First-principles data

Compound & Symmetry & Case & Functional & Result & expt. \\
\hline
ZrSb & P2$_1$3, #198 & (100)-oriented surface & r2SCAN+rVV10 & E$_{vac}$ − E$_F$ 4.10 eV & - \\
Cu2MgSiS4 & Pmn21 & - & r2SCAN meta-GGA & calculated smallest direct gap 2.22 eV & optical gap 3.2 eV (at an unstated temperature, by diffuse reflectance) \\
Pd21Ge8 & I41/a & - & r2SCAN meta-GGA & bulk modulus B 169 GPa & - \\
alpha-gallium oxide & - & - & r2SCAN meta-GGA & largest eigenvalue of κ$_{lat}$ (r2SCAN, phonon BTE, T = 300 K) 16.97 W/m·K & - \\